First-principles data

Crystal  Symmetry  Case  observed  Theory  Remark  Result
YLuTa2O8  P2, #3  (010) biaxial strain, ε = -1.2%  -  MACE-MPA-0+D3(BJ) (machine-learned potential)  -  atomic volume 12 Å^3/atom
Ba2TiPbO6  Amm2, #38  -4.5% [100] uniaxial strain, lateral dimensions fixed  -  PBEsol  -  electron band mass 0.78 m₀
ScAsSe2Te  -  sheet  -  MS2  -  calculated smallest valence-to-conduction band gap at the same k-point 0.285 eV
YNbO4  P21, #4  -  YNbO4 (C2/c): band gap = 4.4 eV (transmittance)  PBE0@PBE  -  calculated smallest valence-to-conduction band gap at the same k-point 5.777 eV
HfZrCu2Si4  P4mm, #99  (001) biaxial strain, ε = -2%  -  PET-OMat-S (machine-learned potential)  -  atomic volume 15 Å^3/atom
Na2Zn2O3  P21/c, #14  (100) biaxial strain, ε = -2.4%  -  HSE06@PBE  -  calculated band gap E_g 2.9 eV
GeSi7  R3m, #160  -  -  HSE06  -  calculated smallest valence-to-conduction band gap at the same k-point 2.036 eV
Au  -  -  volume = 16.96 Å³/atom (diffraction)  WC  -  atomic volume 17 Å^3/atom
TiSn2S3Se3  -  2D sheet  -  WC  doubtful  WF 6.0 eV
α-NaS  -  (0001) biaxial strain, ε = -2%  -  PET-OMAD-S+D3(BJ) (machine-learned potential)  -  energy relative to the unstrained structure 4.040 meV per atom; avg. in-plane stress (+ = tension) -1.570 GPa
Zn2GeSiN4  Pc, #7  (001) biaxial strain, ε = +0.75%  -  SevenNet-0 (machine-learned potential)  -  atomic volume 11 Å^3/atom
LuNbSe6  Pm, #6  -  -  LDA  -  mean density of states in a window of roughly ±0.2 eV centred on E_F 0.250 states/eV per atom
W3Mo5N8  P-6m2, #187  (0001) biaxial strain, ε = -2.25%  -  PBEsol  -  atomic volume 10 Å^3/atom
bct Si  I4/mmm, #139  -  -  GFN1-xTB (tight binding)  -  wavenumber of the lowest-lying optical phonon at the Brillouin zone centre (negative if imaginary) 118.9 cm-1
SrNbO3  P4/mbm, #127  with the lattice vectors of SrRuO3  -  PBE  -  mean density of states in a window of roughly ±0.2 eV centred on E_F 0.247 states/eV per atom
AgAl4  P-6m2, #187  (11-20) biaxial strain, ε = +1%  -  PET-MAD-S 1.6 (machine-learned potential)  -  energy relative to the unstrained structure 1.294 meV per atom; avg. in-plane stress (+ = tension) 1.297 GPa
ScGe2SbTe5  P3m1, #156  (0001) biaxial strain, ε = -3%  -  rev-vdW-DF2  -  atomic volume 28 Å^3/atom
Co2Rh  I4/mcm, #140  with the lattice vectors of Co2Cu  -  vdW-DF-C09  -  mean density of states in a window of roughly ±0.2 eV centred on E_F 1.238 states/eV per atom; spin polarization near the Fermi level -18.87 %; maximum spin magnetic moment on a single atom 1.551 Bohr magnetons
Hg2SeTe  R3m, #160  -  -  LDA  -  C44 12.17 GPa; Poisson's ratio (Hill) 0.373; polycrystalline longitudinal sound velocity 2.920 km/s; aggregate shear-wave velocity V_S 1.315 km/s; Debye temperature (elastic) 140.5 K
In2Ga3P3As2  Cm, #8  (100) biaxial strain, ε = -0.75%  -  HSE06@PBE  -  calculated smallest valence-to-conduction band gap at the same k-point 1.207 eV
BaPbZr2O6  Amm2, #38  under 3 GPa  -  SCAN  doubtful  electron band mass 0.99 m₀
WTeO6  P4/mmm, #123  under 15 GPa  -  SevenNet-0 (machine-learned potential)  -  atomic volume 13 Å^3/atom
LaPdGa6  P4/mmm, #123  -3.6% equibiaxial strain in (110), other strain components zero  -  r2SCAN  -  mean density of states in a window of roughly ±0.2 eV centred on E_F 0.257 states/eV per atom
Ge3Si3N8  C2  -2% biaxial strain in the (010) plane  -  PBEsol  -  distance from N to its farthest first-shell neighbor 1.855 angstrom; (010) out-of-plane strain 2.275 %